Simulation summary

Task: estimate the LDA result for a neutral Ga vacancy (V_Ga) in ScGaAl2O6 (space group R3, #146) (40-atom simulation cell).
Answer: total spin magnetic moment of the cell 3 μ_B and largest on-site spin moment 0.333 μ_B

Q: What does r2SCAN give for Ga on the Co site (Ga_Co) in Co3PtGeSi3 (space group R3, #146) (8.33% Ga-doped)?
A: The DOS within ~0.4 eV of E_F is 0.420 states/eV per atom.

Q: What does PBEsol give for a (100)-oriented ThSbTe surface (space group P4/nmm, #129) (thickness t = 10.9 Å)?
A: The workfunction is 3.82 eV.

Task: estimate the PBE result for an isolated sheet of BiSbTeSe2 (remark: doubtful).
Answer: VBM depth below vacuum 5.34 eV

Task: estimate the PBEsol result for a (110)-oriented NaCl-type AgCl surface (thickness t = 21.2 Å).
Answer: theoretical smallest valence-to-conduction band gap at the same k-point 0.867 eV
Experiment gives bulk AgCl (Fm-3m) a smallest direct gap of 5.1 eV (roughly, at an unstated temperature, from the absorption edge).

Task: estimate the rev-vdW-DF2 result for a (0001)-oriented 4H-Ge surface (space group P63/mmc, #194) (d_slab = 20.0 Å, hydrogen termination).
Answer: workfunction 4.43 eV

Task: estimate the PBE result for a (11-20)-oriented CaZrSb2 surface (space group R-3m, #166) (thickness t = 6.3 Å).
Answer: average distance from each atom to its closest neighbor 2.941 angstrom, film thickness t from the outermost nuclear positions 4.661 angstrom and minimum atomic pair distance r_min 2.865 angstrom

Q: What does optB86b-vdW give for Li2MgTl (space group Fm-3m, #225)?
A: The DOS within ~0.2 eV of E_F is 0.306 states/eV per atom and the average band velocity magnitude at E_F is 10.14 10⁵ m/s.

Task: estimate the WC result for MgScGe2 (space group Amm2, #38).
Answer: theoretical E_g 0.00 eV

Q: What does PBE give for a (001)-oriented ordered PdSi0.5Ge0.5 surface (space group P21, #4) (thickness t = 10.7 Å)?
A: The workfunction is 4.44 eV.

Task: estimate the r2SCAN+SOC result for Cs2PtF6 (space group Fm-3m).
Answer: theoretical E_g 3.05 eV

Q: What does r2SCAN+D3(BJ) give for an isolated sheet of SbAsP2 (space group P1, #1) (1L) (remark: doubtful)?
A: The electron affinity is 3.27 eV.

Q: What does PBE+D3(BJ) give for an isolated sheet of SiP?
A: The VBM depth below vacuum is 5.83 eV.

Task: estimate the PBE result for a (11-20)-oriented PtPd2Bi3 surface (space group R-3c, #167) (thickness t = 7.4 Å) (remark: doubtful).
Answer: DOS within ~0.2 eV of E_F 0.711 states/eV per atom

Task: estimate the PET-MAD-S 1.6 (machine-learned potential) result for nantokite (CuCl).
Answer: atomic volume 19.1 Å3/atom
As measured, it has a volume of 19.90 Å³/atom (diffraction).

Task: estimate the PBEsol result for CdGePAs (space group R3m, #160).
Answer: unit-cell parameter a 4.074 angstrom and c lattice constant 20.22 angstrom